Crystal & Space group & Case & Method & Formation energy from the elements [eV per atom] & experiment \\
\hline
Ga2TeSe & P3m1, no. 156 & two-dimensional structure, 1 ML & PET-OMat-S+D3(BJ) (machine-learned potential) & -0.34 & - \\
yttrium orthotantalate & P21, no. 4 & - & r2SCAN+D3(BJ)-ATM & -3.51 & YTaO4 (M' monoclinic, P2/c): formation enthalpy = -2067 kJ/mol (powder, 298 K, oxide melt solution calorimetry with literature oxide enthalpies) \\